DFT results

PtZn8 in I4/mmm by DFT-r2SCAN => volume per atom 14.0 Å3/atom
V₂MoO₈ in Cmm2, no. 35, ε_[100] = +0.75%, uniaxial by evGW0@PBEsol (remark: doubtful: differences from other cells or methods may come from unequal k-meshes, smearings or other settings) => computed lowest direct band-gap energy E_dir 2.890 eV
C₂H₆Zn in P2₁/c, no. 14 by PBEsol+D3(BJ) (remark: doubtful) => m_h* (harmonic average over directions) 2.050 mₑ
Sc₂In₂C in R3̄m, no. 166 by DFT-PBEsol (remark: without LO-TO splitting) => highest-frequency Γ mode without LO–TO splitting 500 cm^-1
C4H9NO4S in Pc by HSE06+D3 => volume per atom 9.5 Å3/atom [measured: volume = 9.66 Å³/atom (133 K, diffraction)]
CoRuNi₄Zn₂C₂ in I4/mmm, no. 139 by DFT-PBEsol => volume per atom 10.6 Å3/atom
Ca₂LaInS₄ in P2/m, no. 10, +2.4% biaxial strain parallel to (001) by DFT-r2SCAN => unit-cell parameter a 7.303 Å, b-axis length 4.259 Å, c lattice constant 7.120 Å, D_calc 3.665 g cm⁻³, mean nearest-neighbour (NN) spacing 2.889 Å, distance from indium to the closest atom in its first coordination shell 3.048 Å
Ni2AuAgSb4 in P2/m by PET-OMat-S (machine-learned potential) (remark: without LO-TO splitting) => highest-frequency Γ mode without LO–TO splitting 202 cm^-1
Sc₂ZnSb₄ in P4̄m2, no. 115, (001) in-plane biaxial strain of +1.6%, no out-of-plane cell relaxation by DFT-r2SCAN => mean nearest-neighbour (NN) spacing 2.896 Å, distance from antimony to the closest atom in its first coordination shell 2.666 Å, maximum distance from Sb to its first-shell neighbors 3.167 Å
FeTi2Ga2 in P4/mbm, -1.5% biaxial strain in the (001) plane by DFT-r2SCAN (remark: doubtful) => volume per atom 15.0 Å3/atom
Cu₂CdGeSe₂Te₂ in P1, no. 1 by DFT-r2SCAN => computed electronic band gap 0.15 eV
C₁₄H₂₄Pb₂ in C2/m, no. 12 by rVV10 (remark: doubtful) => m_h* (harmonic average over directions) 3.442 mₑ